DFT results

## Ga8P3NAs4 (R3m), (0001) in-plane biaxial strain of -0.75%
PBEsol results
lattice strain Δd/d0 of the (0001) planes: 0.357 %

## Zr2N2S (P-3m1)
PET-OMat-S+D3(BJ) (machine-learned potential) results
lowest q = 0 optical phonon frequency ν_opt (minus sign if imaginary): 157.8 1/cm

## CdHgBe2S4 (P3m1)
optB88-vdW results
theoretical E_gap: 1.1 eV

## CuPt-ordered In2AsSb (R3m), -1% biaxial strain in the (10-10) plane
PBE results
theoretical E_gap: 0.0 eV
lab value: InAs0.50Sb0.50 (alloy, zinc blende, F-43m): band gap = 0.11 eV (film, 5 K, magneto-infrared transmission)

## Ga4PAs3 (Amm2)
PBE results
me*: 0.03 m₀
lab value: GaP0.25As0.75 (alloy, F-43m): electron mass = 0.15 m_e (5.7e+18 carriers per cm³, 300 K, n-type, reflectivity and Faraday rotation)

## YAu2 (P6/mmm), at 3 GPa
MACE-MPA-0 (machine-learned potential) results
mean atomic volume: 22 Å^3/atom

## spinel zinc rhodium oxide
r2SCAN results
theoretical E_gap: 1.3 eV
lab value: band gap = 2.2 eV (spinel, approximate)

## Sn4C3Ge (P3m1)
rev-vdW-DF2 results
theoretical density: 6.367 g/cm3
mean nearest-neighbour distance: 2.260 Å
a-axis length: 3.711 Å
length of lattice vector c: 12.76 Å
mean radius of the first coordination shell around the tin site: 2.240 Å

## ordered Cr3Ga0.5Al0.5 (Pm-3)
r2SCAN results
N(E) within ~0.2 eV of EF: 0.658 states/eV per atom

## ordered W0.5Mo0.5O2 (Cmmm)
r2SCAN results
remark: without LO-TO splitting
top zone-centre optical mode: 723 1/cm

## LaFeGe3 (I4mm)
LDA results
theoretical E_gap: 0.0 eV

## bct indium
optB88-vdW results
N(E) within ~0.4 eV of EF: 0.490 states/eV per atom
maximum phonon frequency at Γ (simulation cell): 86.51 1/cm

## ordered Si0.5Ge0.5 (I-4m2)
PBE results
N(E) within ~0.2 eV of EF: 0.375 states/eV per atom
⟨vF⟩: 13.12 10⁵ m/s

## Ga2Al2AsSb3 (R3m)
PBEsol results
lowest q = 0 optical phonon frequency ν_opt (minus sign if imaginary): 38.41 1/cm

## MgCuO2 (P3m1), P3m1 ordering, 38% unlike pairs
LDA results
remark: doubtful
E − E(P3m1 order, 25% unlike pairs): -74.25 meV atom⁻¹

## BaAu2ZrSe4 (Imm2)
MACE-MPA-0 (machine-learned potential) results
remark: without LO-TO splitting
top zone-centre optical mode: 231 1/cm

## AgLaO2 (R-3m)
PBEsol results
remark: doubtful
direction-averaged hole mass mh (harmonic mean): 0.922 m₀

## In3B5N8 (P3m1)
PBE+D3(BJ) results
mean atomic volume: 11 Å^3/atom

## DyFe6Al6 (Immm)
PBE results
formation enthalpy: -0.4 eV per atom

## MgCdHg2S4 (Pmm2)
PET-MAD-S 1.6 (machine-learned potential) results
formation enthalpy: -0.7 eV per atom

## BaMnSb2 (I4/mmm), (100) in-plane biaxial strain of +2.4%
r2SCAN results
max. atomic spin moment ms: 4.049 Bohr magnetons
lab value: BaMnSb2 (I4/mmm): ordered moment = 3.95 μB (for Mn, at 4 K, by neutron diffraction, on a single crystal)

## Eu2CdZn (P4/mmm)
RPBE results
remark: doubtful
N(E) within ~0.2 eV of EF: 0.600 states/eV per atom
⟨vF⟩: 5.209 10⁵ m/s
spin polarization near EF: -1.07 %

## IrSn2 (Fm-3m), under 4 GPa pressure
PBE results
N(E) within ~0.2 eV of EF: 0.401 states/eV per atom
⟨vF⟩: 7.993 10⁵ m/s

## cubic rhenium trioxide (Pm-3m)
PET-OMat-S (machine-learned potential) results
lowest q = 0 optical phonon frequency ν_opt (minus sign if imaginary): 351.5 1/cm